Calculated properties

DFT (r2SCAN) gives bcc Th a density of 11.92 g/cm³, a mean distance to the nearest neighbour of 3.476 Å, a lattice constant a of 4.013 Å and a shortest distance from Th to another atom of 3.476 Å. Experimentally, it has a density of 11.1 g/cm³ (β, bcc, phase stable at 1360-1750 C, X-ray density) and a = 4.11 Å (β, bcc, above 1360 C).
DFT (r2SCAN) predicts that ScNbO4 (P-4m2, No. 115) has a density of 5.290 g/cm³, a mean distance to the nearest neighbour of 2.006 Å, a lattice constant a of 3.492 Å, a lattice constant c of 5.197 Å and a mean distance from the Sc site to its 4 nearest neighbours of 2.044 Å.
DFT-PBEsol gives Sr2FeTaO6 (P4/mmm, No. 123) a density of 6.849 g/cm³, a mean distance to the nearest neighbour of 2.094 Å, a lattice constant a of 3.927 Å, a lattice constant c of 7.986 Å and a mean distance from the Fe site to its 5 nearest neighbours of 1.978 Å.
DFT-PBEsol predicts that Fe2LuSi2 (I4/mmm, No. 139) has a density of 8.107 g/cm³, a mean distance to the nearest neighbour of 2.387 Å, a lattice constant a of 3.873 Å, a lattice constant c of 9.361 Å and a mean distance from the Lu site to its 16 nearest neighbours of 3.020 Å. In the lab, it shows a = 3.875, c = 9.869 Å (powder X-ray diffraction).
DFT-PBE predicts that HfSnS4 (I41/a, No. 88) has a density of 5.532 g/cm³, a mean distance to the nearest neighbour of 2.499 Å, a lattice constant a of 6.203 Å, a lattice constant c of 13.27 Å and a shortest distance from Sn to another atom of 2.480 Å.
DFT (r2SCAN) gives In4N3P (P-43m, No. 215) a density of 6.194 g/cm³, a mean distance to the nearest neighbour of 2.239 Å, a lattice constant a of 5.225 Å and a mean distance from the In site to its 4 nearest neighbours of 2.267 Å.
DFT-PBEsol predicts that PbLa3As3S (P-6m2, No. 187) has a density of 5.613 g/cm³, a mean distance to the nearest neighbour of 2.880 Å, a lattice constant a of 5.065 Å, a lattice constant c of 11.72 Å and a mean distance from the Pb site to its 3 nearest neighbours of 2.925 Å.
DFT-PBEsol gives M'-YTaO4 (P2/c, No. 13) (Pc before optimization) a density of 7.630 g/cm³, a mean distance to the nearest neighbour of 1.978 Å, a lattice constant a of 5.105 Å, a lattice constant b of 5.422 Å, a lattice constant c of 5.287 Å and a β of the conventional cell of 96.73 °. As measured, YTaO4 (P2/c) has a = 5.108 Å (powder XRD, on the paper's own axes). As measured, YTaO4 (M' monoclinic, P2/c) has a density of 7.55 g/cm³ (lightly doped phosphor).